First-principles data

Within HSE06, Nb2SnO6 [C2/c, no. 15] is found to have a theoretical E_g (direct) of 2.638 eV.
Within r2SCAN, Ba2LaIrO6 [C2/m] (-0.5% biaxial strain in the (001) plane) is found to have a length of lattice vector a of 10.43 Å, a b of 6.006 Å, a lattice constant c of 6.128 Å, a volumetric mass density of 7.412 g/cm3, a mean NN distance of 2.176 Å and a d_min(O–first shell) of 1.972 Å.
Within PBEsol, NbTaTi2O8 [C222, no. 21] is found to have a volume of 12.1 Å3/atom.
LuAlH6 [R-3m, no. 166] was studied in PET-OMat-S (machine-learned potential), where its heat of formation equals -0.26 eV/atom.
Within LDA, FeIr4Al3 [P4/mmm, no. 123] is found to have a total magnetic moment per atom of 0.52 μ_B/atom.
C3H9ClSi [P21/m] was studied in r²SCAN+D3(BJ), where its volume equals 10.8 Å3/atom. Measurements on it find a volume of 11.72 Å³/atom (157 K, diffraction).
Within BEEF-vdW, Ca2Au2Ag3 [C2/m, no. 12] is found to have an average DOS within approximately ±0.2 eV of the Fermi level of 0.310 states/eV per atom.
Within PBEsol, Co7Ga3 [C2/m] is found to have a softest optical mode frequency at q = 0 (negative if unstable) of 99.24 1/cm.
CsRb3P2I10 [Pmm2] was studied in HSE06, where its elastic Debye temperature θ_D equals 98.05 K.
Within GFN1-xTB (tight binding), AgI3 [R-3m, no. 166] (at a pressure of 1.5 GPa) is found to have a volume of 36.2 Å3/atom.
Within HSE06+BSE, M'-type LuTaO4 (+0.75% (010) biaxial strain) (remark: doubtful) is found to have a binding energy of the lowest Q = 0 exciton of 1.075 eV, a lowest bright exciton energy of 5.159 eV, an absorption edge at α = 10 μm⁻¹ of 5.258 eV, a reflectance at 589 nm of 14.13 % and a real part of the complex refractive index at 589 nm of 2.205.
Within PBEsol, Hf7Ga2O6 [C2/m, no. 12] is found to have a theoretical E_g of 0.00 eV.